Formula  Space group  System  Method  Remark  Result  expt.
CaBiS2F  P4/nmm  sheet, 2 layers  PBEsol+D3(BJ)  -  harmonic mean of the directional hole effective masses 0.083 m0  -
HfZrCN  R3m  (11-20) surface, 9.8 Å slab  RPBE  doubtful: it includes the strain energy of another functional's geometry  γ_surf 2.87 J/m²  -
LiInS2  -  (11-20) film, about 8 Å thick (on the ordered crystal's own axes), with O for the outermost S  DFT (PBEsol)  -  EA 3.40 eV  -
IrCuAl4  I422  -  DFT (PBE)  -  N(E) within ~0.4 eV of EF 0.402 states/eV per atom  -
MnRhP4  P2/m  (110) surface, 4.8 Å film  DFT-LDA  doubtful  calculated bandgap 0.00 eV  -
Mg3ZnO4  P4/mmm  (110) surface, 10.7 Å film  DFT (PBE)  -  EA 2.51 eV  -
Sb2SeTe2  Cm  -  PET-MAD-S 1.6+D3(BJ) (machine-learned potential)  without LO-TO splitting  ω_max(Γ) 188 cm-1  Sb2SeTe2 (rhombohedral tetradymite-type, R-3m): highest zone-centre phonon 168 cm⁻¹ (300 K, polarised micro-Raman)
TaV4Cr  F-43m  niobium atom occupying a tantalum lattice site, 1 in every 4 substituted  DFT (PBE)  -  energy of substitution 0.23 eV  -
YSc2AlN4  P1  -  MACE-MPA-0 (machine-learned potential)  -  E_form -1.58 eV/atom  -
Li3SbO4  I4/mmm  (100) surface, 6.2 Å film  DFT (PBEsol)  -  EA 4.16 eV  -
Cs3NbAl2C3  P-62m  (10-10) surface, 21.4 Å film  DFT (PBE)  doubtful: the cells may differ in a second way, such as a distortion that only some of them made, so their differences needn't come from the stated change  γ_surf -0.33 J/m²  -
TlAlPAs  P3m1  (11-20) surface, 8.2 Å film  PBE+D3  -  EA 4.18 eV  -
CeB2C2  P4/mbm  -  DFT (PBE)  -  E_form -0.48 eV/atom  -
ZrTi3S7O  Cm  -  SevenNet-0+D3(BJ) (machine-learned potential)  -  E_form -1.52 eV/atom  -
wurtzite InN  P63mc  (10-10) surface, 15.5 Å slab  HSE06 hybrid DFT  -  calculated bandgap 0.77 eV  bulk InN (P63mc): band gap 0.68 eV (300 K, direct)
NiSi2  P-3m1  (0001) surface, 21.2 Å slab  DFT (PBE)  -  N(E) within ~0.2 eV of EF 0.435 states/eV per atom  -
NbMo3S8  P-6m2  neutral sulfur self-interstitial, 36-atom host supercell, chemical potentials taken from the elemental phases  optB88-vdW  doubtful: it includes the strain energy of another functional's geometry  E_f 2.60 eV  -
Ni2InBi  Pmn21  (100) surface, 6.0 Å slab  optB88-vdW  -  N(E) within ~0.2 eV of EF 0.765 states/eV per atom  -
TaNbN2  Imm2  (100) surface, 7.3 Å slab  DFT (PBE)  doubtful: it includes the strain energy of another functional's geometry  γ_surf 2.97 J/m²  -
Ga3AlO6  R3  -  TPSS  -  volume 9.6 A^3/atom  -
In3GaAl2N6  P3m1  neutral Al-on-In antisite (site 2 of 3), 36-atom cell, from the pure elements  PET-OMat-S (machine-learned potential)  -  E_f -3.24 eV  -
PdTa2S4Se2  C2/m  2D sheet, 2-layer-thick film  PBE+D3(BJ)  -  N(E) within ~0.2 eV of EF 0.152 states/eV per atom  -
SnSi2O6  C2  -  DFT (PBE)  -  unit-cell parameter a 9.351 angstrom; cell length b 4.962 angstrom; unit-cell edge length c 5.763 angstrom; mass density 3.364 g/cm3; mean distance to the closest neighbouring atom 1.676 angstrom; average bond length from Sn to its 4 closest atoms 1.947 angstrom  -
InGaAsSb  R3m  Cd substituting for Ga, 1 in 7  DFT-LDA  -  N(E) within ~0.4 eV of EF 0.138 states/eV per atom  -
In3Ga4P7  P1  lead atom occupying an indium lattice site (site 2 of 3), 1 in every 6 substituted  DFT (PBEsol)  -  unit-cell parameter a 3.981 angstrom; cell length b 6.933 angstrom; unit-cell edge length c 12.02 angstrom; average distance from the dopant site to its 4 nearest neighbors 2.670 angstrom; relative change in volume per atom 1.618 %  -
ScNbCo2Sb2  R3m  -  DFT (PBE)  -  volume 18.2 A^3/atom  -
Sb2MnFeO6  R3  -  DFT (PBEsol)  not the ground state  max. atomic spin moment ms 3.474 Bohr magnetons  -
ZnGeS3  R3c  -  DFT (PBE)  -  E_form -0.27 eV/atom  -
Ni2Cu3  -  (001) film, about 13 Å thick ({110} on the underlying cubic axes), with Ir for the outermost Ni  DFT (PBE)  -  calculated bandgap 0.00 eV  -
HfTiO4  I-4m2  Nb substituting for Ti, 1 in 5  DFT (PBEsol)  -  unit-cell parameter a 3.903 angstrom; unit-cell edge length c 10.08 angstrom; average distance from the dopant site to its 6 nearest neighbors 1.995 angstrom; relative change in volume per atom 1.428 %  -
GaTe  -  2D sheet  HSE06@PBE  -  calculated bandgap 2.05 eV  -
TiCoBi  F-43m  (110) surface, 10.5 Å slab  LAK  -  EA 3.87 eV  -